Calculated properties

[r2SCAN] Tc3Ni9Ga3Al [P4/mmm]: G = 74 GPa, E = 198 GPa
[r2SCAN] rhombohedral Zr7Ca2O16 [No. 148]: V/N = 12.4 Å³ per atom
[r2SCAN] tetragonal GaCd2AgO4 [No. 121]: V/N = 14.8 Å³ per atom
[HSE06] SrTm2O4 [Pnma] (remark: without spin-orbit coupling): HSE06 Fermi surface complexity factor for electrons = 1.1, HSE06 electron effective mass along the lightest direction = 0.46 m_0, HSE06 conduction-band effective mass in the heavy-mass direction = 1.18 m_0, smallest HSE06 direct gap between the first and second conduction bands near the band edge = 0.48 eV, assured Nv*K* for electrons (HSE06) = 1.1, assured DOS mass md* for electrons from HSE06 = 0.74 m_0
[r²SCAN+rVV10] tetragonal Zn4Cd11SrSe16 [No. 121]: G = 14 GPa, E = 39 GPa
[r2SCAN] Zr4ZnO2 [Cmcm], (130) surface: work function Φ = 3.51 eV
[r2SCAN] Sc3Pd2In3 [P-62m]: V/N = 20.3 Å³ per atom
[r2SCAN] hexagonal Pt8LaSrB2(10-11) slab [No. 191]: specific surface energy = 1.52 J m⁻²
[HSE06] tetragonal indium orthovanadate [No. 141]: calculated minimum vertical gap between the valence and conduction bands = 4.16 eV
[r²SCAN, against HSE06's band edges] BiNbO4 [P-1], interstitial Bi: deepest defect transition level, from the nearer of the VBM and CBM = 1.16 eV
[r²SCAN+rVV10] K2TeSe3 [P21/c]: heat of formation = -0.83 eV/atom
[r2SCAN] Sr2YRuO6 [P21/c]: maximum atomic magnetic moment μ_max = 1.60 Bohr magnetons, magnetic polarization J = 0.00 T, energy change from FM to the most stable non-FM ordering = -36 meV per magnetic atom; vs expt.: ordered moment 1.96 μB (powder, for Ru, neutron diffraction)
[HSE06] tetragonal Ba4OF6 [No. 137]: calculated band gap Eg = 5.07 eV
[r2SCAN] Zn3GaO3N [P3m1], (01-11) surface: specific surface energy = 1.71 J m⁻²
[r²SCAN+rVV10] monoclinic LaP7(21-2) slab [No. 14]: specific surface energy = 0.87 J m⁻²
[PBEsol] hexagonal Y5Sb3(10-12) slab [No. 193]: specific surface energy = 1.05 J m⁻²